Benchmark for Cd2Ge7O16 (P-4b2)

Density. Calculations give 5.54 g/cm³ with r²SCAN and 5.52 g/cm³ with HSE. Experiment gives 5.6 g/cm³.

Volume. Calculations give 11.86 Å³/atom with r²SCAN and 11.9 Å³/atom with HSE. Experiment gives 11.85 Å³/atom (diffraction).